[r2SCAN meta-GGA] Ga2AlBP3Sb (P3m1), 2 + 2 superlattice: near-Fermi-level density of states (DOS, window half-width ≈ 0.4 eV) = 0.145 states/eV per atom
[HSE06+D3] Po3Bi2, 2D form, two layers, parallel, Po over a deeper Po: valence band maximum below the vacuum level = 4.9 eV
[r2SCAN meta-GGA] monoclinic W4B3C3 (C2/m, No. 12), 2 + 2 superlattice: formation energy per atom = 0.3 eV/atom
[r²SCANh] alpha-PbO2-type tin dioxide (Pbcn, No. 60): computed bandgap = 2.9 eV [lab value: SnO2 (Pbcn): band gap 3.74 eV (film, optical transmission)]
[DFT (PBEsol)] tetragonal Mn2CoIrPt4 (P4/mmm, No. 123), 2 + 2 superlattice (remark: not the ground state): mean atomic volume = 14 Å³/atom
[r2SCAN meta-GGA] tetragonal NbRu2Zn (P4/mmm, No. 123): near-Fermi-level density of states (DOS, window half-width ≈ 0.4 eV) = 0.536 states/eV per atom
[r2SCAN meta-GGA] orthorhombic Mn2Ir5Rh5 (Pmmm, No. 47), 1 + 1 superlattice: net magnetic moment μ = 0.4 μB per atom
[HSE06 hybrid DFT] orthorhombic VPdAu (Pmmm, No. 47), 1 + 1 superlattice (remark: doubtful: it includes the strain energy of another functional's geometry): formation energy per atom = -0.2 eV/atom
[DFT-LDA] WMoRuRh (P4/mmm), 2 + 2 superlattice: near-Fermi-level density of states (DOS, window half-width ≈ 0.4 eV) = 0.819 states/eV per atom
[DFT (PBEsol)] Ba2Cd (I4/mmm): near-Fermi-level density of states (DOS, window half-width ≈ 0.4 eV) = 1.013 states/eV per atom
[r2SCAN meta-GGA] tetragonal Sc2Ag2Cu2InGa (P-4m2, No. 115), 1 + 1 superlattice: near-Fermi-level density of states (DOS, window half-width ≈ 0.4 eV) = 0.353 states/eV per atom
[v2-sregTM] tetragonal BaPdAgSb2 (P4/nmm, No. 129): near-Fermi-level density of states (DOS, window half-width ≈ 0.4 eV) = 0.364 states/eV per atom
[PET-MAD-S 1.6 (machine-learned potential)] tetragonal MgCdAt4 (I-4, No. 82), 1 + 1 superlattice (remark: doubtful: it relaxed to a cell whose proportions differ from the given one's by over 8%): Voigt–Reuss–Hill shear modulus = 4.33 GPa, Young's modulus E in the Hill approximation = 11.27 GPa, highest Gamma-point phonon wavenumber of the calculated cell = 215.4 cm⁻¹, isotropic Poisson ratio (VRH) = 0.302, longitudinal sound velocity v_l (polycrystalline) = 1.579 km s⁻¹, transverse sound velocity v_t of the polycrystalline aggregate = 0.841 km s⁻¹
[WC] Ti3V3MoFe (R3), 1 + 1 superlattice: near-Fermi-level density of states (DOS, window half-width ≈ 0.4 eV) = 1.221 states/eV per atom
[vdW-DF] Na2SrCaSb2 (P-4m2), 2 + 2 superlattice: computed bandgap = 1.8 eV
[PET-MAD-S 1.6 (machine-learned potential)] LaCuHgAu (Amm2), 1 + 1 superlattice: formation energy per atom = -0.4 eV/atom
[DFT (PBEsol)] Sc2InS (P63/mmc): formation energy per atom = -1.3 eV/atom
[HSE06 hybrid DFT] CsCl-type RhIn: computed bandgap = 0.0 eV
[PET-OMat-S (machine-learned potential)] monoclinic Zn2C3 (C2/m, No. 12) (remark: doubtful): formation energy per atom = 0.6 eV/atom
[PBEsol+D3(BJ)] trigonal Ba2H2O2BrCl (P3m1, No. 156), 2 + 2 superlattice: electron effective mass = 0.40 mₑ
[vdW-DF3-opt1] cubic VCr2 (Fd-3m, No. 227): mean atomic volume = 12 Å³/atom
[LAK] tetragonal Zr2FeZn (P4/mmm, No. 123): computed bandgap = 0.0 eV
[PET-OMat-S (machine-learned potential)] NiZr (P21/m): formation energy per atom = -0.5 eV/atom [lab value: NiZr (Cmcm): formation enthalpy -97.1 kJ/mol (powder, calorimetry)]
[r2SCAN meta-GGA] orthorhombic SrAg2Pd (Cmcm, No. 63): crystal density = 7.691 g/cm3, mean distance to the closest neighbouring atom = 2.827 Å, a-axis lattice constant = 4.549 Å, length of lattice vector b = 10.33 Å, unit-cell parameter c = 7.529 Å, average bond length from Sr to its 13 closest atoms = 3.313 Å